Computed values

| Formula | Symmetry | Case | lab value | Theory | Volume [Å³/atom] |
|---|---|---|---|---|---|
| rhombohedral sodium niobium oxide | R3m, rhombohedral | - | NaNbO3 (Pbcm): volume 11.92 Å³/atom (diffraction) | DFT (PBEsol) | 12 |
| orthorhombic Al₃B₅N₈ | Amm2, orthorhombic | P = 6 GPa | - | rev-vdW-DF2 | 10 |
| orthorhombic PtPdBr₈ | Imm2, orthorhombic | - | - | PET-MAD-S 1.6 (machine-learned potential) | 27 |
| monoclinic Al₂B₃N₅ | Cm, monoclinic | -4.5% isotropic strain within the (001) plane | - | DFT (PBE) | 8 |